Q: What does AM05 give for In₄BSb₅ (R3m)?
A: The computed band gap is 0.00 eV.

Task: estimate the HSE06 hybrid DFT result for YLuV₂Se₈ (I4̄) (under biaxial strain of -0.75% in the (001) plane).
Answer: computed band gap 0.87 eV

Q: What does HSEsol give for Au₃Ag₄ (Immm) (+2.4% uniaxial deformation along [010])?
A: The computed band gap is 0.00 eV.

Task: estimate the r2SCAN+SOC result for HfRh₂Ga (Immm).
Answer: computed band gap 0.00 eV

Task: estimate the CAM-B3LYP result for K₂PdS₂ (Immm).
Answer: computed band gap 4.96 eV

Q: What does DFT (PBEsol) give for In3AlN2As2 (C2)?
A: The computed band gap is 0.00 eV.

Q: What does HSE06+D3 give for Bi₂Se₂IBr (Pm) (+0.8% uniaxial deformation along [001])?
A: The computed band gap is 1.89 eV.

Q: What does GW (G0W0 from HSE06) give for ordered Sc₀.₅In₀.₅N (R3m)?
A: The computed band gap is 2.39 eV.

As measured, unstrained TiRh3 (Pm-3m) has a band gap of 0 eV (a metal, no gap).
Task: estimate the HSE06 hybrid DFT result for L12 TiRh₃ (+1.5% uniaxial deformation along [001]).
Answer: computed band gap 0.00 eV

Task: estimate the r2SCAN meta-GGA result for MgAg₂SnS₄ (I4̄).
Answer: computed band gap 1.26 eV

Task: estimate the B3LYP result for CsAgMgTe₂ (I4̄m2).
Answer: computed band gap 2.92 eV

Task: estimate the r2SCAN meta-GGA result for CuSiAsO (R3m).
Answer: computed band gap 0.57 eV

Q: What does AM05+U give for Cd₂MgHg₂ZnS₆ (Cm)?
A: The computed band gap is 0.89 eV.

Task: estimate the HISS result for InGa₃BNP₄ (Cm).
Answer: computed band gap 1.17 eV

Measurements on MoSe2 (3-layer polytype, R3m) find an optical gap of 1.4 eV (nanostructure, 2 layers, 4 K, photoluminescence).
Q: What does GFN1-xTB (tight binding) give for 3R-MoSe₂ (uniaxial ε_[0001] = -2.4%, ε_⊥ = 0) (remark: doubtful: it relaxed to a cell whose proportions differ from the given one's by over 8%)?
A: The computed band gap is 0.92 eV.

Task: estimate the HSE06 hybrid DFT result for ZrIrCuAl (F4̄3m).
Answer: computed band gap 0.00 eV

Q: What does GW (G0W0 from HSE06) give for Cd₃S₂Se (Cmc2₁)?
A: The computed band gap is 2.31 eV.

Task: estimate the r2SCAN meta-GGA result for CaAg₂Se₂ (P3̄m1) (cell parameters taken from CaAg₂Te₂).
Answer: computed band gap 0.79 eV

Q: What does HSE06 hybrid DFT give for BaMg2O3 (Immm) (-2.25% biaxial strain in the (010) plane, other dimensions held)?
A: The computed band gap is 4.71 eV.

Q: What does DFT (PBEsol) give for TaAlRu3 (Cmcm)?
A: The computed band gap is 0.00 eV.

Task: estimate the rev-vdW-DF2 result for Sc₂HfTe₄ (Cmmm).
Answer: computed band gap 0.00 eV

Task: estimate the SCAN result for TiAg₂In (P4mm).
Answer: computed band gap 0.00 eV

In experiments on unstrained Li2MnSnSe4 (orthorhombic), the band gap is 2.03 eV.
Task: estimate the RS-DDH result for Li2MnSnSe4 (I-4) (-1.5% biaxial strain in the (001) plane).
Answer: computed band gap 2.64 eV

When unstrained MgGeO3 (Pbca) is measured, the optical gap is 5.68 eV (polycrystal, 295 K, diffuse reflectance).
Task: estimate the r2SCAN50 result for post-perovskite MgGeO₃ (uniaxial ε_[010] = +2.25%, ε_⊥ = 0).
Answer: computed band gap 8.14 eV

Task: estimate the DFT (PBEsol) result for Sc2O (P4/nmm).
Answer: computed band gap 0.00 eV

Task: estimate the DD-RSH-CAM result for CsAgOsO4 (I-4).
Answer: computed band gap 3.66 eV

Task: estimate the HSEsol result for Y₂OH₄ (R3̄m).
Answer: computed band gap 1.56 eV

In the lab, AlAs (F-43m) shows a band gap of 2.16 eV (approximate).
Q: What does HSE06 hybrid DFT give for zinc-blende AlAs (F-43m)?
A: The computed band gap is 2.09 eV.

Q: What does r2SCAN-L give for Li₂MgH₄ (I4/mmm)?
A: The computed band gap is 2.87 eV.

In the lab, Li3Sb (P63/mmc) shows a band gap of 1.0 eV (hexagonal, n-type).
Task: estimate the B1WC result for hexagonal Li3Sb (P63/mmc).
Answer: computed band gap 1.12 eV

Q: What does r2SCAN meta-GGA give for Y2Mn3NiGe4 (C222) (remark: doubtful: the cell isn't fully relaxed)?
A: The computed band gap is 0.00 eV.

Task: estimate the PBEsol+DMFT result for Au₃Rh (Pm3̄m).
Answer: computed band gap 0.00 eV